Calculated properties

Zr(Nb) (site 1 of 2) in C2 Nb1 Si1 (P3m1, No. 156) (1 in 8) was studied in DFT-PBEsol, where its density of states N(E) averaged over approximately EF ± 0.4 eV equals 0.347 states/eV per atom.
Within DFT-PBEsol, a 2D sheet of Al7 Ga1 Se4 Te4 (remark: doubtful: the cell and its end members may not have kept one structure) is found to have a mixing enthalpy ΔH_mix with respect to Ga2TeSe and Al2TeSe in the same 2D structure of -9.634 meV/atom.
Within DFT-PBEsol, the (100) surface of FeB-type TiSi (Pnma) (9.7 Å film) is found to have a surface energy γ of 2.59 J m-2.
Ir1 Sb1 Te1 (Pca21, No. 29) was studied in DFT-r2SCAN (remark: doubtful: it includes the strain energy of another functional's geometry), where its formation energy equals -0.50 eV atom⁻¹.
A 2D sheet of cadmium chloride CdCl2 (R-3m, No. 166) (1 layer) was studied in HSE06@PBE, where its valence band maximum below the vacuum level equals 8.94 eV.
Within DFT (LDA), As3 B1 Ga1 In1(11-20) surface (P3m1, No. 156) (5.9 Å film) (remark: doubtful: it includes the strain energy of another functional's geometry) is found to have a surface energy γ of 0.62 J m-2.
the magnesium scandium gallium oxide MgScGaO4 (R3m, No. 160) was studied in MACE-MPA-0 (machine-learned potential), where its C44 equals 68.95 GPa, its polycrystalline Poisson's ratio ν (Hill average) equals 0.318, its polycrystalline longitudinal sound velocity equals 7.570 km/s, its transverse elastic wave velocity in the polycrystal equals 3.911 km/s and its elastic Debye temperature θD equals 575.8 K.
the yttrium lutetium tantalum oxide YLuTa2O8 (C2, No. 5) was studied in DFT (LDA), where its a-axis length equals 6.862 angstrom, its b lattice parameter equals 10.72 angstrom, its c-axis length equals 4.999 angstrom, its density ρ equals 8.986 g/cm^3, its mean NN distance equals 1.955 angstrom and its average distance d_avg from Lu to the 8 nearest atoms equals 2.295 angstrom.
Within DFT-PBE, the bismuth chromium oxide BiCrO3 (R32, No. 155) is found to have a hole effective mass (harmonic mean over directions) of 0.770 m₀ and a highest spin magnetic moment among all atomic sites of 2.839 μ_B. In experiments on BiCrO3 (C2/c), the ordered moment is 2.55 μB (for Cr, by neutron diffraction).
Hg(In) (site 1 of 2) in Ga2 In2 Se3 Te1 (P3m1, No. 156) (1 in 8) was studied in rSCAN (remark: doubtful: the moment doesn't fit the electron count, so bands are partly filled on this k-mesh), where its total spin magnetic moment of the cell equals 0.555 μ_B and its highest spin magnetic moment among all atomic sites equals 0.022 μ_B.
HfCoNiSi2 (I-4m2) was studied in vdW-DF-cx, where its magnetic moment per atom equals 0.00 Bohr magnetons per atom.
The (110) surface of MgO (Fm-3m) (7.5 Å film) was studied in PBE0@PBE, where its valence band maximum below the vacuum level equals 6.36 eV. Measurements on MgO (Fm-3m) find an ionisation energy of 9.1 eV (UPS).
Al3 As1 Sb2 (P3m1, No. 156) was studied in DFT-HSE06, where its calculated width of the largest electronic gap close to EF equals 0.958 eV and its calculated HOMO-LUMO energy gap ΔEHL equals 0.958 eV.
Within DFT-PBE, the (11-20) surface of Ag-Al compound AgAl (R-3m, No. 166) (5.8 Å film) is found to have a density of states N(E) averaged over approximately EF ± 0.2 eV of 0.321 states/eV per atom.
Within PBE+D3(BJ), In substituting for Ge (next to 6 Se) in GeSSe (P-3m1) (4.17% In) is found to have a density of states N(E) averaged over approximately EF ± 0.4 eV of 0.237 states/eV per atom.
Within DFT (LDA), a 2D sheet of Ge2 S1 Se1 (Pmc21, No. 26) (2 layers) is found to have a cleaving energy of 0.55 J m-2.
Within PBE+D3(BJ), the (100) surface of strontium silver aluminum antimonide SrAg2AlSb (I4mm, No. 107) (8.9 Å film) (remark: doubtful: it includes the strain energy of another functional's geometry) is found to have a surface energy γ of 1.13 J m-2.
Within DFT-PBEsol, the (010) surface of lead tin sulfide PbSnS2 (Amm2, No. 38) (10.3 Å film) is found to have a surface energy γ of 0.44 J m-2.
Within DFT-PBEsol, the titanium vanadium nitride Ti2VN3 (I4/mmm, No. 139) is found to have an atomic volume of 9.0 Å^3/atom.
Within PET-OMAD-S (machine-learned potential), the (100) surface of barium platinum silicide BaPtSi3 (I4mm, No. 107) (4.4 Å film) is found to have a surface energy γ of 0.84 J m-2.
the W-Mo-Ni compound WMo2Ni2 (C2/m, No. 12) was studied in DFT-PBE, where its a-axis length equals 8.805 angstrom, its b lattice parameter equals 2.634 angstrom, its c-axis length equals 6.682 angstrom, its density ρ equals 11.74 g/cm^3, its mean NN distance equals 2.604 angstrom and its interaxial angle β in the conventional cell equals 115.8 °.
Neutral Ta(Si) (site 1 of 2) in tantalum titanium silicide TaTi3Si4 (Pmmm, No. 47) (32-atom cell) was studied in DFT-PBEsol, where its density of states N(E) averaged over approximately EF ± 0.4 eV equals 0.635 states/eV per atom.
The (11-20) surface of sodium beryllium arsenide NaBeAs (P63/mmc, No. 194) (7.6 Å film) was studied in PET-OMAD-S (machine-learned potential), where its surface energy γ equals 0.91 J m-2.
Within MACE-MPA-0 (machine-learned potential), C1 O8 Si3 (C2, No. 5) is found to have a bulk modulus B of 33 GPa.
Within HSE06@PBE, the (111) surface of vacancy-ordered double perovskite Cs2SnCl6 (Fm-3m) (18.6 Å film) is found to have an electron affinity of 3.84 eV.
The (11-20) surface of lead tin selenide Pb4SnSe5 (R-3m, No. 166) (4.3 Å film) was studied in DFT-PBE, where its calculated E_gap equals 1.35 eV.
B4P3N (P-43m) was studied in DFT-PBE, where its me* equals 0.47 m₀.
Within DFT-PBE, M'-YTaO4(010) surface (P2/c, No. 13) (16.6 Å film) is found to have a mean NN distance of 1.974 angstrom, a film thickness t from the outermost nuclear positions of 15.66 angstrom and a separation of the closest pair of atoms of 1.849 angstrom.
The (10-10) surface of aluminum gallium nitride Al5GaN6 (P31m, No. 157) (14.1 Å film) was studied in DFT-PBEsol, where its electron affinity equals 2.95 eV.
Within DFT-PBE, Ge1 Hf1 Te4(110) surface (Cmc21, No. 36) (11.5 Å film) is found to have a valence band maximum below the vacuum level of 4.66 eV.
Within DFT-PBEsol, Zr2AuSe4 (Fd-3m) is found to have an atomic volume of 24.1 Å^3/atom.
Within DFT-PBEsol, Ca1 S2 Se2 Sn3 (P4/mmm, No. 123) is found to have a density ρ of 5.168 g/cm^3, a mean NN distance of 2.917 angstrom, an a-axis length of 5.833 angstrom, a c-axis length of 5.838 angstrom, an average distance d_avg from Se to the 6 nearest atoms of 2.917 angstrom and an average distance d_avg from S to the 6 nearest atoms of 2.917 angstrom.